Computed values

With Meep, on r2SCAN+U with the gap of HSE06, we obtain for WO(PO₄) (Pna2₁) a wire grid polarizer contrast ratio at 365 nm of 0.4 dB and a wire-grid polarizer transmittance at 365 nm of 95 %.
With DFT-HSE06, we obtain for BiIn₃S₆ (P2₁/m) a theoretical band-gap energy of 2.7 eV.
Calculations on AlAsO₃ (R3̄) with r2SCAN0 yield an ε_inf of 2.95, a lowest zone-center optical phonon frequency of 198 1/cm and a highest Γ-point phonon frequency including LO–TO splitting of 896 1/cm.
With Meep, on r2SCAN with the gap of HSE06, we obtain for Ba₂NiTeO₆ (R3̄m) a contrast of the reticle's dense line/space pattern of 99.9 % and a mask ΔBF between two pitches of 20.7 nm.
Calculations on GaSb₃O₆ (Cc) with r2SCANh yield a theoretical lowest direct bandgap of 4.28 eV, a theoretical fundamental gap including spin–orbit effects of 4.21 eV, a mass density of 5.34 g/cm3 and a ΔE vs. competing phases of 114 meV per atom.
Calculations on Ba₄Bi₂O (I4mm) with r2SCAN+rVV10 yield a lattice thermal conductivity along the a axis at room temperature from the Boltzmann transport equation with r2SCAN of 1.61 W/m·K, a κ_ph(300 K) parallel to b from the Peierls–Boltzmann equation at the r²SCAN level of 1.61 W/m·K, a r2SCAN BTE lattice thermal conductivity along c at room temperature of 0.79 W/m·K, a Λ_50 at room temperature (phonon BTE, r2SCAN) of 15.3 nm, an average lattice thermal conductivity κ_L at room temperature without isotope scattering (Boltzmann transport equation, r2SCAN) of 1.33 W/m·K and a relative weight of four-phonon processes in the scattering of heat-conducting phonons at room temperature (r2SCAN Boltzmann transport) of 12.0 %.
With r2SCAN, with independent particles, we obtain for Pb₃Sn (P4̄m2) an optical constant k of the film at 193 nm of 1.65, a n_film(193 nm) of 0.66 and a thickness needed to block 193 nm light to OD 3 of 71 nm.
With r2SCAN+rVV10, we obtain for an AuIrTe₄(100) slab (P2/m) a surface formation energy of 0.5 J m-2.
Calculations on Sc₃Al₅O₁₂ (R3̄) with DFT-r2SCAN yield a static dielectric constant κ of 14.
With r2SCAN for the defects, against the other code's G0W0 band edges, we obtain for Ag₂CdGeTe₄ (I4̄) a p-type Fermi-level pinning energy relative to the G₀W₀ valence band maximum of 0.34 eV and an n-type Fermi-level limit below the G₀W₀ conduction band edge of -0.16 eV.
With DFT-PBEsol, we obtain for a Zr₂NiAl₃(011̄5) slab (R3̄m) (non-spin-polarized) a surface formation energy of 2.0 J m-2.
Calculations on a Sc₄C₃(321) slab (I4̄3d) with DFT-r2SCAN (remark: may be polar) yield a surface formation energy of 2.0 J m-2.
With DFT-HSE06, we obtain for Mg₂InAsN₄ (Pmn2₁) a BTE-calculated κ_latt in the direction of easiest heat flow at room temperature (DFT-HSE06) of 43.29 W/m·K.
With DFT-r2SCAN, we obtain for Na3HgF7 (Cm) a theoretical band-gap energy of 0.1 eV.
With vdW-DF3-opt2, we obtain for Zn₂SiTe₄ (I4̄) a mass density of 5.44 g/cm3 and a ΔE vs. competing phases of 9 meV per atom.
With Boltzmann equation in r2SCAN, we obtain for rhombohedral CdTiO₃ a fraction of the phonon thermal conductivity carried by interband tunneling at room temperature (r2SCAN BTE) of 7.00 %, a ratio of maximum to minimum directional lattice thermal conductivity at room temperature from the Boltzmann transport equation with the r2SCAN functional of 1.16, a minimum over directions of the lattice thermal conductivity κ_l at room temperature from r2SCAN Boltzmann transport of 5.57 W/m·K, an average phonon broadening relative to mode frequency at room temperature from the BTE with the r2SCAN functional of 2.90 % and a Tr(κ_L)/3 (r2SCAN, T = 300 K) of 6.2 W/m·K.
Calculations on SrCd₃O₄ (Cmmm) (gap: G0W0, wavelength: 589, thickness: 500) with DFT-r2SCAN yield a theoretical Kane energy at the minimum direct band gap of 0.00 eV.
Calculations on Na₃Bi₂(BO₃)₃ (P2₁/c) with r2SCANh (remark: without LO-TO splitting) yield a maximum zone-center phonon frequency (no LO-TO splitting) of 1389 1/cm.
With DFT-HSE06, we obtain for CuSnON (Pmc21) a heat of formation of -0.4 eV/atom.
With r2SCAN+rVV10, we obtain for MgZn₇O₈ (P3m1) a bulk elastic modulus of 150 GPa.
Calculations on MgMnO₃ (R3̄) with r2SCAN+U yield a phonon mean free path at 50% cumulative lattice thermal conductivity at room temperature (BTE, r2SCAN+U) of 59.3 nm, a relative weight of four-phonon processes in the scattering of heat-conducting phonons at room temperature (r2SCAN+U Boltzmann transport) of 3.8 % and a r2SCAN+U isotope effect P = κ_pure/κ_nat − 1 on the lattice thermal conductivity at room temperature of 1.4 %.
Calculations on CuHgTeI (Pmma) with GLLB-SC yield a theoretical minimum direct gap minus fundamental gap from GLLB-SC of 0.00 eV.
Calculations on Ba2Si3O8 (P21/c) with DFT-r2SCAN yield a heat of formation of -3.2 eV/atom. When Ba2Si3O8 (P21/c) is measured, the formation enthalpy is -1000.2 kcal/mol (298 K).
With HSE06+D3, we obtain for LuCuS₂ (P3m1) a V/N of 19 A^3/atom. Experimentally, LuCuS2 (Pnma) has a volume of 20.06 Å³/atom (diffraction).